First-principles data

With r²SCAN, we obtain for ordered Zn0.5Cd0.5Ga0.5In1.5O4 (R3m, rhombohedral) a formation energy of -1.75 eV/atom. With PBE+D3(BJ), we obtain for Ti2VSnSe8 (P-3m1, trigonal) a volume of 21.5 Å³/atom. Calculations on CaGeMoO6 (P312, trigonal) (using the SrGeMoO6 cell parameters) with rVV10 yield a mean electron effective mass of 0.76 m_e. Calculations on Ge3Si3N8 (P-6) (+1% biaxial strain in the (0001) plane) with PBE yield an energy relative to the unstrained cell of 3.251 meV/atom and a mean in-plane stress, positive in tension of 4.431 GPa. Measurements on NiSi (Pnma) find a volume of 12.10 Å³/atom (diffraction). Calculations on B20 NiSi (P213) with CHGNet 0.3.0 (machine-learned potential) yield a volume of 11.5 Å³/atom. With PET-MAD-S 1.6 (machine-learned potential), we obtain for ordered In0.5Ga0.5N (P3m1, trigonal) a formation energy of -0.32 eV/atom. With PBE, we obtain for HfSi5N8 (R-3m) a static dielectric constant of 21.4. Calculations on ordered Ba2AsCl0.2Br0.8 (R-3m, rhombohedral) with r2SCAN+rVV10 yield a theoretical smallest direct gap of 1.272 eV. Calculations on Y2AsPS8 (I-4m2) with LAK yield a volume of 24.8 Å³/atom. Calculations on ReRh (P4/mmm, tetragonal) with PBE yield a formation energy of -0.06 eV/atom. With PBE, we obtain for Mg2AlTaO6 (P4/mmm, tetragonal) a formation energy of -2.50 eV/atom. Calculations on NiAg7 (Cmmm, orthorhombic) with WC yield a density of states within about 0.2 eV of the Fermi level of 0.382 states/eV per atom. With PET-OMat-S+D3(BJ) (machine-learned potential), we obtain for ordered AlSe0.5S0.5 (R3m, rhombohedral) a bulk modulus of 32 GPa. With MACE-MPA-0 (machine-learned potential), we obtain for Ba2PbSnO6 (P4/mmm) an elastic constant C44 of 59.01 GPa. Calculations on cubic perovskite NiAgF3 with PBEsol (remark: doubtful) yield a bulk modulus of 110 GPa. Calculations on WHfS4 (R3m) with vdW-DF (remark: doubtful: it includes the strain energy of another functional's geometry) yield a formation energy of -1.13 eV/atom.